PBEsol gives MnCo₂Ge (#225) (uniaxial [111] strain of +1.6%, laterally clamped) a density of states N(E) averaged over approximately E_F ± 0.2 eV of 0.324 states/eV per atom, an average band velocity magnitude at E_F of 5.023 10⁵ m/s, a near-E_F spin polarization of 96.71 %, a largest local spin magnetic moment μ_spin of 3.005 μB, an energy relative to the unstrained structure of 3.586 meV atom⁻¹ and a uniaxial tensile stress (negative in compression) of 6.157 GPa. In the lab, unstrained MnCo2Ge (Fm-3m) shows an ordered moment of 3.25 μB (for Mn, XMCD).
r²SCAN predicts that Sr₂AgAuPd₂Si₄ (#21) has a density of states N(E) averaged over approximately E_F ± 0.2 eV of 0.382 states/eV per atom.
WC predicts that Ta₃W₄Mo (#25) has a density of states N(E) averaged over approximately E_F ± 0.2 eV of 0.825 states/eV per atom.
r²SCAN gives W3MoRu2 (Cmmm) a density of states N(E) averaged over approximately E_F ± 0.2 eV of 0.768 states/eV per atom, a Drude ħω_p (rms average over x, y and z) of 4.568 eV and a ρ × λ (directional average) of 10.14 10⁻¹⁶ Ω m².
LDA predicts that HfTiNS (P-3m1) has a density of states N(E) averaged over approximately E_F ± 0.2 eV of 0.409 states/eV per atom.
r2SCAN+SOC predicts that Cu2PdZn4 (I4/mmm) (on the lattice of Ir2PdZn4) has a density of states N(E) averaged over approximately E_F ± 0.2 eV of 0.360 states/eV per atom.
PBEsol predicts that Sc₂CH₂ (#164) (+1% equibiaxial strain in (0001), other strain components zero) has a density of states N(E) averaged over approximately E_F ± 0.2 eV of 0.148 states/eV per atom, an energy relative to the unstrained structure of 2.120 meV atom⁻¹ and an average in-plane stress (σ_xx + σ_yy)/2 (tensile > 0) of 3.149 GPa.
mBEEF gives VWRhPt (#47) a density of states N(E) averaged over approximately E_F ± 0.2 eV of 0.495 states/eV per atom and an average band velocity magnitude at E_F of 6.200 10⁵ m/s.
vdW-DF3-opt1 gives LaRuGe (#129) a density of states N(E) averaged over approximately E_F ± 0.2 eV of 0.763 states/eV per atom.
r²SCAN gives Mn₃Rh (#221) a density of states N(E) averaged over approximately E_F ± 0.2 eV of 1.358 states/eV per atom and an average band velocity magnitude at E_F of 3.322 10⁵ m/s.
PBEsol predicts that CaYIr₂Ga (#44) (under +1.5% shear between [001] and [100]) has a density of states N(E) averaged over approximately E_F ± 0.2 eV of 0.537 states/eV per atom, an energy relative to the unstrained structure of 0.657 meV atom⁻¹ and a shear stress τ of 0.708 GPa.
PBEsol gives V₆Mo (#148) a density of states N(E) averaged over approximately E_F ± 0.2 eV of 1.431 states/eV per atom, a Voigt–Reuss–Hill shear modulus of 51.95 GPa, a Hill Young's modulus E_H of 144.0 GPa, an elastic constant C11 of 270.2 GPa, an elastic constant C12 of 172.2 GPa and an elastic constant C13 of 181.3 GPa.
HSE06 predicts that BaCaZn2Ge2 (P-3m1) has a density of states N(E) averaged over approximately E_F ± 0.2 eV of 0.108 states/eV per atom.
r²SCAN predicts that BaCu₂Al (#166) (uniaxial [0001] strain of +0.75%) has a density of states N(E) averaged over approximately E_F ± 0.2 eV of 0.474 states/eV per atom, an average band velocity magnitude at E_F of 6.096 10⁵ m/s, an energy relative to the unstrained structure of 0.286 meV atom⁻¹ and a uniaxial tensile stress (negative in compression) of 0.614 GPa.
HSE06 predicts that PtAgZn₂ (#225) has a density of states N(E) averaged over approximately E_F ± 0.2 eV of 0.255 states/eV per atom, an average band velocity magnitude at E_F of 13.22 10⁵ m/s, a Voigt–Reuss–Hill shear modulus of 31.86 GPa, a Hill Young's modulus E_H of 88.64 GPa, an elastic constant C11 of 145.7 GPa and an elastic constant C12 of 131.0 GPa.
WC gives Ti4AuCu (P4/mmm) (on the lattice of Ti4NiCu) a density of states N(E) averaged over approximately E_F ± 0.2 eV of 0.590 states/eV per atom.
HISS+SOC gives SrMgCuSi₂ (#119) a density of states N(E) averaged over approximately E_F ± 0.2 eV of 0.179 states/eV per atom.
LDA predicts that MnSi₂ (#123) has a density of states N(E) averaged over approximately E_F ± 0.2 eV of 0.855 states/eV per atom, an average band velocity magnitude at E_F of 2.428 10⁵ m/s, a Voigt–Reuss–Hill shear modulus of 116.2 GPa, a Hill Young's modulus E_H of 291.1 GPa, an elastic constant C11 of 302.5 GPa and an elastic constant C12 of 127.2 GPa.
r2SCAN+SOC gives Sb3Se2 (R-3m) a density of states N(E) averaged over approximately E_F ± 0.2 eV of 0.592 states/eV per atom.
r²SCAN gives CaLaAuCu (#216) a density of states N(E) averaged over approximately E_F ± 0.2 eV of 0.677 states/eV per atom, an average band velocity magnitude at E_F of 4.859 10⁵ m/s, a Drude ħω_p (rms average over x, y and z) of 4.589 eV and a ρ × λ (directional average) of 12.69 10⁻¹⁶ Ω m².
HSE06 gives MoPd6Al (P4/mmm) a density of states N(E) averaged over approximately E_F ± 0.2 eV of 0.253 states/eV per atom, a near-E_F spin polarization of 54.59 % and a largest local spin magnetic moment μ_spin of 1.590 μB.
AM05 predicts that BeCd₃S₂Se₂ (#160) has a density of states N(E) averaged over approximately E_F ± 0.2 eV of 0.136 states/eV per atom.
rMS-RPBEl predicts that Mg₂AuNi (#123) has a density of states N(E) averaged over approximately E_F ± 0.2 eV of 0.477 states/eV per atom and an average band velocity magnitude at E_F of 6.791 10⁵ m/s.
HSE06 predicts that SmIrPt (Imma) has a density of states N(E) averaged over approximately E_F ± 0.2 eV of 0.761 states/eV per atom, a near-E_F spin polarization of 35.12 % and a largest local spin magnetic moment μ_spin of 5.235 μB.